DFT results

* Na4H3F (space group P4/mmm), (110) surface, 4.7 Å film: HSE06@PBE IP 4.98 eV
* triclinic ordered ZrBr2.5Cl1.5 (space group P1, triclinic): DFT (LDA) ΔH_mix relative to ZrCl4 (P2/c) and ZrBr4 (P2/c) 2.633 meV per atom
* trigonal Pd3PtTe4(10-10) slab (space group P-3m1, trigonal), slab thickness = 10.8 Å: DFT (PBEsol) (remark: doubtful) electronic density of states near the Fermi level (within about 0.2 eV) 0.501 states/eV per atom
* w-BN (space group P63mc), neutral B vacancy, under +1.5% of biaxial strain in the (0001) plane, 36-atom cell: DFT (PBEsol) (remark: doubtful: the moment doesn't fit the electron count, so bands are partly filled on this k-mesh) M_tot per cell 1.222 Bohr magnetons, largest single-site spin moment (m_max) 0.414 Bohr magnetons
* LiC6 (space group P6/mmm): DFT (PBEsol) formation enthalpy -0.05 eV atom⁻¹
* SnSi3O8 (space group Immm), Bi substituting for Sn, 1 in 4: WC M_tot per cell 0.926 Bohr magnetons, largest single-site spin moment (m_max) 0.217 Bohr magnetons
* monoclinic InGaB6N4P4 (space group Cm, monoclinic): DFT (PBEsol) average distance between Ga and its 2 nearest neighbours 1.946 angstrom, average distance between In and its 2 nearest neighbours 2.141 angstrom
* Ru11Pt (space group Pmm2), Fe substituting for Ru (site 1 of 7), 4.55% Fe: DFT (PBEsol) electronic density of states near the Fermi level (within about 0.4 eV) 0.944 states/eV per atom, spin polarization near the Fermi level 2.35 %, largest single-site spin moment (m_max) 2.063 Bohr magnetons
* trigonal Ga3PAsSb (space group P3m1, trigonal): MACE-MPA-0 (machine-learned potential) lowest optical-branch frequency at the BZ center (negative for an imaginary mode) 46.35 1/cm
* Ti2InC MAX phase, Ag_In, 12.5% Ag substitution: revTPSS electronic density of states near the Fermi level (within about 0.4 eV) 0.455 states/eV per atom
* rhombohedral ordered Cd0.5Zn0.5Se(11-20) slab (space group R3m, rhombohedral), slab thickness = 4.1 Å: DFT (LDA) ⟨d_NN⟩ 2.395 angstrom, film thickness (nucleus to nucleus) 2.683 angstrom, smallest interatomic separation 2.338 angstrom
* Hf5ZrN6 (space group C2/m), (100) surface, 4.8 Å film: DFT (PBEsol) (remark: doubtful: it includes the strain energy of another functional's geometry) γ_surf 3.31 J m⁻²
* orthorhombic ordered W0.25Mo0.75S2 (space group Pmm2, orthorhombic), S_i[0], 24-site supercell: PBE+D3(BJ) (remark: doubtful: the cells may differ in a second way, such as a distortion that only some of them made, so their differences needn't come from the stated change) maximum host-atom displacement 0.980 angstrom
* monoclinic ordered MoSe0.5S1.5 (space group Cm, monoclinic), two-dimensional crystal, 1L nanosheet: PBE+D3(BJ) IP 5.71 eV
* cubic RuRhAgAl (space group F-43m, cubic), Vac_Ru[0], 32-atom supercell, elemental reference states: DFT (r2SCAN) defect formation enthalpy ΔH_f -0.61 eV
* trigonal HfNbC2 (space group P3m1, trigonal), N_C, 1-in-18 replacement: optB88-vdW (remark: doubtful: it includes the strain energy of another functional's geometry) substitution energy E_sub -1.93 eV
* orthorhombic ordered Sn0.5Ge0.5O2(100) slab (space group Cmmm, orthorhombic), slab thickness = 9.7 Å: SevenNet-l3i5 (machine-learned potential) γ_surf 1.00 J m⁻²
* orthorhombic ZnCd3S2Se2 (space group Fmm2, orthorhombic): PET-OMat-S (machine-learned potential) ΔH_mix relative to Cd2SSe (P-4m2) and Zn2SSe (P-4m2) 5.725 meV per atom
* tetragonal BaAl4 (space group I4/mmm, tetragonal): DFT (PBE) a 4.581 angstrom, lattice constant c 11.32 angstrom, density 3.428 g cm⁻³, ⟨d_NN⟩ 2.872 angstrom, smallest interatomic separation 2.698 angstrom; vs experimental value: a = 4.53 Å (tetragonal), density = 3.54 g/cm³ (X-ray density)
* TiVSi4 (space group Amm2), (010) surface, 5.2 Å film: DFT (PBEsol) ⟨d_NN⟩ 2.465 angstrom, film thickness (nucleus to nucleus) 3.804 angstrom, smallest interatomic separation 2.391 angstrom
* monoclinic Hf2VSe6 (space group C2/m, monoclinic), two-dimensional crystal, 2-layer: PBE+D3(BJ) electronic density of states near the Fermi level (within about 0.2 eV) 0.468 states/eV per atom, spin polarization near the Fermi level 79.93 %, largest single-site spin moment (m_max) 1.214 Bohr magnetons
* fcc copper, H_i[0], 27-atom supercell, elemental reference states: DFT (PBEsol) defect formation enthalpy ΔH_f 0.33 eV
* Pb2OFCl (space group Cmme): SevenNet-l3i5 (machine-learned potential) average volume per atom 22.1 Å3/atom; vs experimental value: volume = 20.66 Å³/atom (diffraction)
* cubic Au (gold) (space group Fm-3m, cubic), (001) surface plane, slab thickness = 8.2 Å: PBE+D3 (remark: doubtful: it includes the strain energy of another functional's geometry) γ_surf 1.99 J m⁻²; vs experimental value: Au (Fm-3m): mean surface energy = 1.39 J/m² (polycrystal)
* cristobalite-type BAsO4 (space group I-4), neutral B-on-As antisite, 30-atom cell: PBE+D3(BJ) M_tot per cell 2 Bohr magnetons, largest single-site spin moment (m_max) 0.281 Bohr magnetons
* orthorhombic FeNbO4 (iron(III) niobate) (space group F222, orthorhombic): DFT (PBEsol) a 5.416 angstrom, b 5.418 angstrom, lattice constant c 9.910 angstrom
* bulk Janus 2H-MoSSe, Br_S, 1-in-8 replacement: PBE0 computed max. energy gap near E_F 0.511 eV, computed energy separation between the highest filled and lowest empty states 0.000 eV, M_tot per cell 1 Bohr magnetons, largest single-site spin moment (m_max) 0.353 Bohr magnetons; vs experimental value: MoSSe (P3m1): optical gap = 1.68 eV (film, 1 layer, photoluminescence)
* monoclinic ordered PtGe0.25Si0.75 (space group Pm, monoclinic): revTPSS electronic density of states near the Fermi level (within about 0.4 eV) 0.260 states/eV per atom
* rhombohedral KLiTaNbO6 (space group R3, rhombohedral): DFT (PBE) a 5.638 angstrom, lattice constant c 14.17 angstrom, density 5.311 g cm⁻³, ⟨d_NN⟩ 1.999 angstrom, average distance between K and its 3 nearest neighbours 2.749 angstrom
* KO3Cl phase II (space group R3m), (11-20) surface, 17.1 Å film: DFT (PBEsol) E_vac − E_CBM 1.27 eV
* LaBiOSe2 (space group P4/nmm), (100) surface, 8.2 Å film: PBE+D3(BJ) IP 4.89 eV
* monoclinic SnGeSi4N8 (space group Pm, monoclinic), Vac_N[0] (site 2 of 8), 28-site supercell: DFT (PBE) average outward displacement of the defect's nearest neighbors -0.012 angstrom, maximum host-atom displacement 1.278 angstrom